First-principles data

HoBO₃ (R-3c) / r2SCAN, quasi-harmonic to first order / mean linear thermal expansion at 300 K by r2SCAN: 2.7 10⁻⁶/K / mean linear thermal expansion from 300 to 1000 K by r2SCAN: 3.7 10⁻⁶/K / mean Grüneisen parameter at 300 K by r2SCAN: 0.51 / thermal pressure coefficient at 300 K by r2SCAN: 1.19 MPa/K
Ca₂In₂O₅ (Pnma) / r2SCAN, quasi-harmonic to first order / mean linear thermal expansion at 300 K by r2SCAN: 8.4 10⁻⁶/K / mean linear thermal expansion from 300 to 1000 K by r2SCAN: 9.7 10⁻⁶/K / mean Grüneisen parameter at 300 K by r2SCAN: 1.09 / thermal pressure coefficient at 300 K by r2SCAN: 2.60 MPa/K
CaIrSi₃ (I4mm) / r2SCAN, quasi-harmonic to first order / mean linear thermal expansion at 300 K by r2SCAN: 10.2 10⁻⁶/K / mean linear thermal expansion from 300 to 1000 K by r2SCAN: 11.1 10⁻⁶/K / mean Grüneisen parameter at 300 K by r2SCAN: 1.62 / thermal pressure coefficient at 300 K by r2SCAN: 3.51 MPa/K
rock-salt zinc(II) oxide (Fm-3m) / r2SCAN, quasi-harmonic to first order / mean linear thermal expansion at 300 K by r2SCAN: 13.9 10⁻⁶/K / mean linear thermal expansion from 300 to 1000 K by r2SCAN: 15.3 10⁻⁶/K / mean Grüneisen parameter at 300 K by r2SCAN: 2.15 / thermal pressure coefficient at 300 K by r2SCAN: 7.81 MPa/K [measured: ZnO (Fm-3m): linear thermal expansion coefficient 15.9 10⁻⁶/K (nanostructure, 298 K, X-ray powder diffraction); ZnO (P63mc): Grüneisen parameter 0.64 (298 K)]
ZrSn3O8 (P2/c) / r2SCAN, quasi-harmonic to first order / mean linear thermal expansion at 300 K by r2SCAN: 3.5 10⁻⁶/K / mean linear thermal expansion from 300 to 1000 K by r2SCAN: 4.8 10⁻⁶/K / mean Grüneisen parameter at 300 K by r2SCAN: 0.77 / thermal pressure coefficient at 300 K by r2SCAN: 1.97 MPa/K
Sc3Au3Sb4 (I-43d) / r2SCAN, quasi-harmonic to first order / mean linear thermal expansion at 300 K by r2SCAN: 14.9 10⁻⁶/K / mean linear thermal expansion from 300 to 1000 K by r2SCAN: 15.2 10⁻⁶/K / mean Grüneisen parameter at 300 K by r2SCAN: 2.23 / thermal pressure coefficient at 300 K by r2SCAN: 3.98 MPa/K
cubic sodium bismuthide / r2SCAN+rVV10, quasi-harmonic to first order / mean linear thermal expansion at 300 K by r2SCAN: 43.8 10⁻⁶/K / mean Grüneisen parameter at 300 K by r2SCAN: 1.90 / thermal pressure coefficient at 300 K by r2SCAN: 2.80 MPa/K
ScSbO₄ (P2₁/c) / r2SCAN, quasi-harmonic to first order / mean linear thermal expansion at 300 K by r2SCAN: 3.9 10⁻⁶/K / mean linear thermal expansion from 300 to 1000 K by r2SCAN: 5.3 10⁻⁶/K / mean Grüneisen parameter at 300 K by r2SCAN: 0.86 / thermal pressure coefficient at 300 K by r2SCAN: 2.20 MPa/K
Cu₃Zn (Pm-3m) / r2SCAN, quasi-harmonic to first order / mean linear thermal expansion at 300 K by r2SCAN: 16.1 10⁻⁶/K / mean linear thermal expansion from 300 to 1000 K by r2SCAN: 16.8 10⁻⁶/K / mean Grüneisen parameter at 300 K by r2SCAN: 2.11 / thermal pressure coefficient at 300 K by r2SCAN: 7.00 MPa/K
Sc₂Fe₃Co (P4₃32) / r2SCAN, quasi-harmonic to first order / mean linear thermal expansion at 300 K by r2SCAN: 9.4 10⁻⁶/K / mean linear thermal expansion from 300 to 1000 K by r2SCAN: 10.0 10⁻⁶/K / mean Grüneisen parameter at 300 K by r2SCAN: 1.34 / thermal pressure coefficient at 300 K by r2SCAN: 3.54 MPa/K
post-titanite CaGe₂O₅ / r2SCAN, quasi-harmonic to first order / mean linear thermal expansion at 300 K by r2SCAN: 7.0 10⁻⁶/K / mean linear thermal expansion from 300 to 1000 K by r2SCAN: 8.7 10⁻⁶/K / mean Grüneisen parameter at 300 K by r2SCAN: 1.21 / thermal pressure coefficient at 300 K by r2SCAN: 3.32 MPa/K
FeSi-type OsSi (P213) / r2SCAN, quasi-harmonic to first order / mean linear thermal expansion at 300 K by r2SCAN: 4.3 10⁻⁶/K / mean linear thermal expansion from 300 to 1000 K by r2SCAN: 4.7 10⁻⁶/K / mean Grüneisen parameter at 300 K by r2SCAN: 1.08 / thermal pressure coefficient at 300 K by r2SCAN: 2.86 MPa/K